With r²SCAN+rVV10, we obtain for ordered CrAl0.5In0.5Se3 in Cm a calculated density of 5.157 g/cm³, an average nearest-neighbor distance ⟨d_NN⟩ of 2.481 Å, a unit-cell parameter a of 19.18 Å, a unit-cell parameter b of 3.845 Å, a unit cell dimension c of 6.286 Å and a lattice parameter β (conventional cell) of 91.26 °.
With r2SCAN meta-GGA, we obtain for the hafnium boride Hf3B2 in P4/mbm a calculated density of 12.73 g/cm³, an average nearest-neighbor distance ⟨d_NN⟩ of 2.279 Å, a unit-cell parameter a of 6.451 Å, a unit cell dimension c of 3.493 Å and a mean Hf–neighbor distance (6 nearest neighbors) of 2.648 Å.
With HSE06 hybrid DFT, we obtain for ordered Zn0.5Cd0.5Ac2O4 in Cmmm a calculated density of 9.158 g/cm³, an average nearest-neighbor distance ⟨d_NN⟩ of 2.209 Å, a unit-cell parameter a of 5.791 Å, a unit-cell parameter b of 13.14 Å, a unit cell dimension c of 5.783 Å and a mean Zn–neighbor distance (4 nearest neighbors) of 1.960 Å.
With r2SCAN meta-GGA, we obtain for TiNbMoAl2 intermetallic in P-1 a calculated density of 5.987 g/cm³, an average nearest-neighbor distance ⟨d_NN⟩ of 2.657 Å, a unit-cell parameter a of 5.293 Å, a unit-cell parameter b of 5.299 Å, a unit cell dimension c of 6.906 Å and a mean Ti–neighbor distance (14 nearest neighbors) of 2.944 Å.
Calculations on ordered YAl0.25Ga0.75O3 in P-1 with HSE06 hybrid DFT yield a calculated density of 6.045 g/cm³, an average nearest-neighbor distance ⟨d_NN⟩ of 2.004 Å, a unit-cell parameter a of 5.229 Å, a unit-cell parameter b of 5.488 Å, a unit cell dimension c of 7.501 Å and a mean Ga–neighbor distance (6 nearest neighbors) of 1.987 Å.
With r2SCAN meta-GGA, we obtain for BAl3N2As2 in Cm a calculated density of 4.012 g/cm³, an average nearest-neighbor distance ⟨d_NN⟩ of 1.889 Å and an average nearest-neighbor distance for boron atoms of 1.590 Å.
Calculations on the barium tin sulfide BaSnS3 in Pnma with DFT (PBEsol) yield a calculated density of 4.666 g/cm³, an average nearest-neighbor distance ⟨d_NN⟩ of 2.642 Å, a unit-cell parameter a of 6.497 Å, a unit-cell parameter b of 6.886 Å, a unit cell dimension c of 11.21 Å and a mean Sn–neighbor distance (3 nearest neighbors) of 2.530 Å. Experiment gives it a = 8.53, b = 3.93, c = 14.52 Å (on the paper's own axes). Experiment gives BaSnS3 (monoclinic) a density of 4.14 g/cm³ (experimental).
Calculations on the zinc hafnium oxide ZnHfO3 in R-3 with DFT (PBEsol) yield a calculated density of 8.494 g/cm³, an average nearest-neighbor distance ⟨d_NN⟩ of 2.028 Å, a unit-cell parameter a of 5.321 Å, a unit cell dimension c of 13.96 Å and a mean Hf–neighbor distance (6 nearest neighbors) of 2.081 Å.
Calculations on Ni3SiGe3 in Cm with r2SCAN meta-GGA yield a calculated density of 7.204 g/cm³, an average nearest-neighbor distance ⟨d_NN⟩ of 2.375 Å, a mean Si–neighbor distance (6 nearest neighbors) of 2.429 Å and a mean Ge–neighbor distance (6 nearest neighbors) of 2.453 Å.
With HSE06 hybrid DFT, we obtain for Li2SiF6 in P321 a calculated density of 2.900 g/cm³, an average nearest-neighbor distance ⟨d_NN⟩ of 1.752 Å, a unit-cell parameter a of 8.226 Å, a unit cell dimension c of 4.572 Å and a mean Si–neighbor distance (6 nearest neighbors) of 1.691 Å. Experimentally, Li2SiF6 (P321) has a density of 2.8 g/cm³ (hexagonal) and a = 8.219, c = 4.558 Å (trigonal, X-ray diffraction).
Calculations on Cu3SnO4 in I4mm with r²SCAN+D3(BJ) yield a calculated density of 5.501 g/cm³, an average nearest-neighbor distance ⟨d_NN⟩ of 1.978 Å, a unit-cell parameter a of 5.463 Å, a unit cell dimension c of 7.551 Å, a mean Sn–neighbor distance (4 nearest neighbors) of 2.175 Å and a mean Cu–neighbor distance (4 nearest neighbors) of 1.952 Å.
Calculations on the titanium vanadium tantalum germanide TiV2Ta3Ge3 in Amm2 with r2SCAN meta-GGA yield a calculated density of 10.70 g/cm³, an average nearest-neighbor distance ⟨d_NN⟩ of 2.572 Å, a unit-cell parameter a of 3.484 Å, a unit-cell parameter b of 11.81 Å, a unit cell dimension c of 6.863 Å and a mean Ti–neighbor distance (12 nearest neighbors) of 2.842 Å.
With r2SCAN meta-GGA, we obtain for ordered ScBiTe0.5Se0.5 in P4mm a calculated density of 7.506 g/cm³, an average nearest-neighbor distance ⟨d_NN⟩ of 2.895 Å, a mean Te–neighbor distance (5 nearest neighbors) of 3.044 Å and a mean Se–neighbor distance (5 nearest neighbors) of 3.043 Å.
Calculations on Ni2Pt2Ag5 intermetallic in Immm with r2SCAN meta-GGA yield a calculated density of 12.46 g/cm³, an average nearest-neighbor distance ⟨d_NN⟩ of 2.648 Å, a unit-cell parameter a of 3.885 Å, a unit-cell parameter b of 8.459 Å, a unit cell dimension c of 8.490 Å and a mean Ni–neighbor distance (12 nearest neighbors) of 2.766 Å.
Calculations on Ba2SnPbOs2O12 in C2 with r2SCAN meta-GGA yield a calculated density of 6.613 g/cm³, an average nearest-neighbor distance ⟨d_NN⟩ of 2.011 Å, a unit-cell parameter a of 12.23 Å, a unit-cell parameter b of 9.798 Å, a unit cell dimension c of 5.425 Å and a lattice parameter β (conventional cell) of 115.0 °.
With r2SCAN meta-GGA, we obtain for the lutetium scandium niobium silicide LuScNb2Si2 in P4mm a calculated density of 6.672 g/cm³, an average nearest-neighbor distance ⟨d_NN⟩ of 2.776 Å, a mean Sc–neighbor distance (5 nearest neighbors) of 2.884 Å and a mean Lu–neighbor distance (5 nearest neighbors) of 2.884 Å.
Calculations on ordered NbSe4I0.5Cl0.5 in P1 with r²SCAN+D3(BJ) yield a calculated density of 5.311 g/cm³, an average nearest-neighbor distance ⟨d_NN⟩ of 2.537 Å, a unit-cell parameter a of 6.591 Å, a unit-cell parameter b of 7.148 Å, a unit cell dimension c of 7.462 Å and a mean Nb–neighbor distance (8 nearest neighbors) of 2.650 Å.
With r2SCAN meta-GGA, we obtain for the cobalt nickel palladium silicide Co2Ni2PdSi10 in Imm2 a calculated density of 5.211 g/cm³, an average nearest-neighbor distance ⟨d_NN⟩ of 2.303 Å, a unit-cell parameter a of 3.810 Å, a unit-cell parameter b of 5.454 Å, a unit cell dimension c of 19.09 Å and a mean Ni–neighbor distance (8 nearest neighbors) of 2.334 Å.
With r2SCAN meta-GGA, we obtain for W2HfTiSi2Ge6 in C2 a calculated density of 9.677 g/cm³, an average nearest-neighbor distance ⟨d_NN⟩ of 2.562 Å, a unit-cell parameter a of 8.675 Å, a unit-cell parameter b of 8.777 Å, a unit cell dimension c of 4.895 Å and a lattice parameter β (conventional cell) of 90.02 °.
Calculations on ZrTi3S4Se4 in Cm with r²SCAN+D3(BJ) yield a calculated density of 4.330 g/cm³, an average nearest-neighbor distance ⟨d_NN⟩ of 2.478 Å, a unit-cell parameter a of 24.73 Å, a unit-cell parameter b of 3.544 Å, a unit cell dimension c of 6.131 Å and a lattice parameter β (conventional cell) of 104.3 °.
Calculations on PbZn3SSe3 in Pmm2 with HSE06 hybrid DFT yield a calculated density of 5.452 g/cm³, an average nearest-neighbor distance ⟨d_NN⟩ of 2.503 Å, a unit-cell parameter a of 4.056 Å, a unit-cell parameter b of 8.854 Å, a unit cell dimension c of 5.701 Å and a mean Zn–neighbor distance (4 nearest neighbors) of 2.466 Å.
With r2SCAN meta-GGA, we obtain for ordered Ta2.5Nb0.5Cd2 in Cmmm a calculated density of 12.52 g/cm³, an average nearest-neighbor distance ⟨d_NN⟩ of 2.853 Å, a unit-cell parameter a of 4.798 Å, a unit-cell parameter b of 16.68 Å, a unit cell dimension c of 4.798 Å and a mean Ta–neighbor distance (8 nearest neighbors) of 2.870 Å.
With r2SCAN meta-GGA, we obtain for Hf2TiPt2NiAl3 in Amm2 a calculated density of 10.61 g/cm³, an average nearest-neighbor distance ⟨d_NN⟩ of 2.590 Å, a unit-cell parameter a of 3.439 Å, a unit-cell parameter b of 12.12 Å, a unit cell dimension c of 7.016 Å and a mean Hf–neighbor distance (11 nearest neighbors) of 2.901 Å.
Calculations on Mo3WTe8 in Pm with r²SCAN+D3(BJ) yield a calculated density of 7.987 g/cm³, an average nearest-neighbor distance ⟨d_NN⟩ of 2.735 Å, a unit-cell parameter a of 6.305 Å, a unit-cell parameter b of 3.498 Å, a unit cell dimension c of 14.07 Å and a lattice parameter β (conventional cell) of 90.02 °.